HSE06 hybrid DFT gives BaCaSn in Pnma a calculated smallest valence-to-conduction band separation at the same k-point of 0.69 eV, a volumetric mass density of 4.28 g/cm^3 and a decomposition energy (negative if stable) of -60 meV/atom.

r2SCAN meta-GGA gives the (3 1 0) surface of Cu<sub>2</sub>SiTeS<sub>2</sub> in Cmc2<sub>1</sub> a surface formation energy of 0.34 J m⁻².

r2SCAN meta-GGA gives Sc<sub>6</sub>Pt<sub>5</sub>Ga in Cmmm a shear modulus of elasticity of 39 GPa and an E-modulus of 106 GPa.

r2SCAN+rVV10, against HSE06's band edges predicts that Y incorporated on the Ge sublattice (Y<sub>Ge</sub>) in Ag<sub>2</sub>HgGeTe<sub>2</sub>S<sub>2</sub> in C2 has a donor level below the CBM of 0.57 eV, an acceptor ionization energy of 0.29 eV and a distance of the deepest charge transition level from the closer band edge of 0.29 eV.

r2SCAN meta-GGA predicts that La<sub>16</sub>Pd<sub>31</sub>SnB<sub>32</sub>C<sub>16</sub> in I-42m has a volumetric mass density of 7.89 g/cm^3, a decomposition energy (negative if stable) of 59 meV/atom, an atomization energy per atom of 5.90 eV per atom and an electronic density of states at the Fermi level N(E<sub>F</sub>) of 0.36 per eV per atom.

optB86b-vdW predicts that PdAu<sub>2</sub>Te<sub>6</sub> in P-31m has a volumetric mass density of 9.10 g/cm^3, a decomposition energy (negative if stable) of -1 meV/atom and an electronic density of states at the Fermi level N(E<sub>F</sub>) of 0.54 per eV per atom.

a hydrogen-like model (on r2SCAN's band mass) predicts that a H interstitial (H<sub>i</sub>) in Cs<sub>2</sub>Mg<sub>3</sub>SnP<sub>4</sub> in Cm (remark: a hydrogen-like estimate) has a donor level below the CBM of 0.03 eV and a distance of the deepest charge transition level from the closer band edge of 0.03 eV.

HSE06 hybrid DFT gives Ag2PbGeS4 in Ama2 a calculated E<sub>g</sub> of 2.27 eV. Measurements on Ag2PbGeS4 (Ama2) find a band gap of 1.68 eV (orthorhombic).

r2SCAN meta-GGA gives La5Pd5Cu2 in C2/m a bulk modulus K of 75 GPa.

HSE06 hybrid DFT gives Sr7NiTi6Ir2O24 in P1 a V/N of 11.9 A^3/atom.

r2SCAN+D4 predicts that Sb<sub>2</sub>AsSe<sub>2</sub> in C2/m has an interlayer slip barrier per unit area of 5.08 meV Å⁻².

r2SCAN+rVV10 predicts that CdC<sub>2</sub>N<sub>4</sub>H<sub>8</sub>S<sub>2</sub>Br<sub>2</sub> in Pnma has a magnetic moment per atom of 0.00 μB per atom.

r2SCAN+rVV10 gives Ge2Te3 in P-31m a volumetric mass density of 5.92 g/cm^3, a decomposition energy (negative if stable) of 19 meV/atom, an atomization energy per atom of 3.14 eV per atom and an electronic density of states at the Fermi level N(E<sub>F</sub>) of 0.39 per eV per atom.

r2SCAN meta-GGA predicts that Na<sub>3</sub>Sr<sub>2</sub>TaO<sub>6</sub> in Fddd has a bulk modulus K of 76 GPa.

r2SCAN meta-GGA predicts that the (1 1 1) surface of MgCu4Sn-type GdMgNi<sub>4</sub> has a surface formation energy of 1.79 J m⁻².

r2SCAN meta-GGA gives CdV<sub>2</sub>O<sub>6</sub> in Pnma a formation energy of -2.25 eV per atom.

r2SCAN+D4 gives ordered CdSe<sub>0.5</sub>S<sub>0.5</sub> in P3m1 a magnetic moment per atom of 0.00 μB per atom.

DFT (PBEsol) predicts that HfNi4Pd in F-43m has a calculated E<sub>g</sub> of 0.00 eV.

r2SCAN+U+rVV10 predicts that the (1 1 2) surface of CrVO4-type VPO<sub>4</sub> has a surface formation energy of 1.03 J m⁻².

DD-RSH-CAM predicts that CaMg<sub>2</sub>N<sub>2</sub> in P-3m1 has a calculated E<sub>g</sub> of 3.68 eV. Measurements on it find a band gap of 3.2 eV (trigonal P-3m1, powder, 300 K, diffuse reflectance).

r2SCAN meta-GGA predicts that the (111) surface of Re in Fm-3m has a surface formation energy of 2.61 J m⁻².

r2SCAN meta-GGA gives Hf<sub>2</sub>Mn in Fd-3m a bulk modulus K of 99 GPa.

r2SCAN+rVV10 gives Hg<sub>4</sub>CdGa<sub>2</sub>Te<sub>8</sub> in I-4m2 a magnetic moment per atom of 0.00 μB per atom.

r2SCAN meta-GGA predicts that the (01-11) surface of 1:2 ordered perovskite Ba<sub>3</sub>CaNb<sub>2</sub>O<sub>9</sub> has a surface formation energy of 1.04 J m⁻².

r2SCAN+D4 gives the (01-15) surface of Sb3Se4 in R-3m an ionization potential of 4.97 eV.

r2SCAN+U gives BaCo<sub>2</sub>(AsO<sub>4</sub>)<sub>2</sub> in R-3 a bulk modulus K of 67 GPa.

r2SCAN+rVV10 gives RbNdS<sub>2</sub> in R-3m a V/N of 29.1 A^3/atom. Experiment gives it a volume of 29.06 Å³/atom (293 K, diffraction).

r2SCAN with the RPA's correction gives a neutral Mg vacancy in Mg2GeO4 in Fd-3m a RPA-corrected magnesium vacancy formation energy of 10.15 eV.

HSE06 hybrid DFT gives CdAu2SiO4 in I-4 (remark: or more) a minimum same-k energy spacing from the lowest conduction band to the next near the conduction band minimum in HSE06 of 3 eV.

HSE06 hybrid DFT predicts that Cs3Mg2Cl7 in I4/mmm has a calculated smallest valence-to-conduction band separation at the same k-point of 6.26 eV.

the study of a defect (r2SCAN+rVV10, against HSE06's band edges) predicts that Sn incorporated on the Te sublattice (Sn<sub>Te</sub>) in Ga<sub>7</sub>Te<sub>10</sub> in R32 has a defect formation energy at mid-gap under the most favorable growth conditions of 0.94 eV.

r2SCAN meta-GGA predicts that the (112) surface of La2Ni4ZnSi3 in P-4m2 (remark: on (112), O next to La, H to La and Ni) has a H<sub>2</sub>O dissociation barrier relative to the adsorbed molecule at the r2SCAN level of 0.54 eV and a TS energy for H<sub>2</sub>O bond scission calculated with the r2SCAN meta-GGA of -0.28 eV.